* cubic MgZrPtAg (space group No. 216): optB86b-vdW average volume per atom 18 A^3/atom
* orthorhombic Cu2CdSiSe4 (space group No. 31): SevenNet-l3i5 (machine-learned potential) average volume per atom 23 A^3/atom
* tetragonal MgCo (space group No. 123): hybrid DFT (HSE06) average volume per atom 16 A^3/atom; vs lab value: MgCo (Fd-3m): volume 15.57 Å³/atom (diffraction)
* CoPt3 (space group Pm-3m): DFT (PBEsol) average volume per atom 14 A^3/atom; vs lab value: volume 14.06 Å³/atom (diffraction)